formula & space group & case & method & volume [Å³/atom] & expt. \\
\hline
HfSi$_3$O$_8$ & Immm, no. 71 & - & SevenNet-l3i5 (machine-learned potential) & 9.2 & - \\
MgZn$_2$S$_2$Se & P3m1, no. 156 & biaxial ε$_∥$ = +3%, (0001) plane & vdW-DF-C09 & 22.9 & - \\
thortveitite-type cadmium pyroarsenate & - & -2.4% strain applied along the [001] axis & DFT-PBEsol & 13.8 & unstrained Cd2As2O7 (C2/m): volume 13.55 Å³/atom (293 K, diffraction) \\
ordered Sn$_{0.5}$Ge$_{0.5}$S & Cc, no. 9 & - & vdW-DF-C09 & 22.2 & - \\
NbWSi$_4$ & Amm2, no. 38 & - & DFT-r2SCAN & 14.3 & - \\
Li4Fe3NiO8 & R-3m & -3.6% biaxial strain in the (0001) plane & PET-OMat-S (machine-learned potential) & 8.5 & - \\
Pb$_2$TiNbO$_6$ & Pmm2, no. 25 & - & DFT-PBEsol & 12.7 & - \\
spinel Lu$_2$CdS$_4$ & - & biaxial ε$_∥$ = -0.8%, (001) plane & DFT-r2SCAN & 24.1 & unstrained Lu2CdS4 (Fd-3m): volume 23.41 Å³/atom (diffraction) \\
α-magnesium bismuthide & P-3m1, no. 164 & - & DFT-PBEsol & 27.5 & - \\
ZrTi3Si2Ge2 & Pm & - & DFT-PBE & 16.3 & - \\
WSe3 & P4/ncc & - & DFT-PBEsol & 28.5 & - \\
InGa$_2$AlSb$_4$ & R3m, no. 160 & -3% strain applied along the [0001] axis & DFT-PBEsol & 29.8 & - \\
V9Ni2P4 & P4/mbm & - & DFT-PBE & 12.7 & - \\
TiNbRu$_4$Al$_2$ & R-3m, no. 166 & - & DFT-r2SCAN & 14.2 & - \\
Cs$_2$AgGaCl$_6$ & Fm-3m, no. 225 & - & SevenNet-0 (machine-learned potential) & 28.4 & - \\
HfZr$_2$TiO$_8$ & I-42m, no. 121 & -3% strain applied along the [100] axis & SevenNet-l3i5+D3(BJ) (machine-learned potential) & 11.0 & - \\